First-principles data

crystal  space group  case  method  remark  calculated Eg (direct) [eV]  experiment
HgF2  Fm-3m  at 6 GPa  PBE+SOC  -  0.526  -
zinc-blende gallium phosphide  -  (001) biaxial strain, ε∥ = -2.25%, ε⊥ = 0  GW (G0W0 from PBE)  -  3.153  unstrained GaP (F-43m): smallest direct gap = 2.88 eV (0 K, optical absorption)
zinc-blende ZnS  -  (001) biaxial strain, ε = -1%  HSE06 hybrid DFT  -  3.502  unstrained ZnS (sphalerite, F-43m): band gap = 3.6 eV
Ca2Pb  Fm-3m  -  WC  -  1.280  Ca2Pb (PbCl2 type, Pnma): band gap = 0.46 eV
Cu2O (cuprous oxide)  Pn-3m  -  HSE06 hybrid DFT  -  2.059  band gap = 2.17 eV
AsBeLi  P4/nmm  -  GW (G0W0 from PBE)  -  2.106  -
zinc-blende ZnSe  -  pressure: 2 GPa  HSE06@PBE  -  2.534  ZnSe (F-43m) at ambient pressure: band gap = 2.7 eV (bulk)
periclase (magnesium oxide)  -  (001) biaxial strain, ε = -0.5%  PBE+D3(BJ)  -  4.860  unstrained MgO (rock salt, Fm-3m): band gap = 7.83 eV
ordered In0.5Al0.5P  P3m1  -  PBE0@PBE  -  3.059  In0.5Al0.5P (alloy, F-43m): smallest direct gap = 2.69 eV (film, 5 K)
ordered Mg0.5Zn0.5O  R-3m  (0001) biaxial strain, ε = +4.5%  HSE06@PBE  -  4.044  Mg0.5Zn0.5O (alloy, P63mc): band gap = 4.5 eV (film)
ordered ZnS0.5Te0.5  P3m1  (0001) biaxial strain, ε = +1%  SCAN  -  0.671  -
cristobalite-type boron arsenate  -  -  PBE+D3(BJ)  -  4.766  -
B3InP4  I-42m  -  HSE06@PBE  -  1.274  -
ScAlAs2  P-4m2  -  DFT-LDA  -  1.146  -
hexagonal lanthanum oxysulfide  P-3m1  (0001) biaxial strain, ε = +3%  GGA-PBEsol  -  3.314  -
KZnAs  P63/mmc  -  DFT-LDA  -  0.461  -
NaCl-type cesium hydride  -  -  GGA-PBE  -  2.345  band gap = 4.4 eV (at zero pressure)
cubic FeSbV  -  pressure: 4 GPa  r2SCAN meta-GGA  -  1.272  -
beta-lithium antimonide  -  +0.8% strain applied along the [110] axis  PBEsol+D3  -  2.555  Li3Sb (Fm-3m): smallest direct gap = 3.1 eV (film, optical)
ordered Sn0.25Si0.75  P-4m2  -2.4% strain along [100], no Poisson relaxation  r2SCAN meta-GGA  doubtful: the gap is so narrow that the bands may be crossed or inverted  0.393  -
GaAl2P2As  P3m1  +2% biaxial strain in the (0001) plane  PBE0  -  2.715  -
Ba2LaO6Ta  R-3  -  HSE06@PBE  -  5.662  -
C (carbon)  Fd-3m  -  GGA-PBEsol  -  5.562  smallest direct gap = 7.3 eV (diamond, Γ25'v to Γ15c)
ordered Si0.5Ge0.5  P-3m1  +1.2% strain applied along the [0001] axis  PBE0@PBE  -  1.386  -